Computed values

Within SevenNet-0 (machine-learned potential), SnAl5 (C2/m) (remark: doubtful: it relaxed to a cell whose proportions differ from the given one's by over 8%) is found to have an E_form of 0.07 eV per atom.
CuAu-ordered CuInTe2 (P-4m2) was studied in PET-OMAD-S (machine-learned potential), where its bulk elastic modulus equals 48 GPa. Experiment gives CuInTe2 (I-42d) a bulk modulus of 45.4 GPa.
Within rSCAN, Pb3CdS4 (Pmmm) (-1% (001) biaxial strain) is found to have a calculated VBM–CBM gap of 0.23 eV.
orthorhombic SiSe2 (Ibam) was studied in PBE+D3(BJ), where its volume per atom equals 27.1 Å^3/atom. When SiSe2 (Ibam) is measured, the volume is 28.28 Å³/atom (diffraction).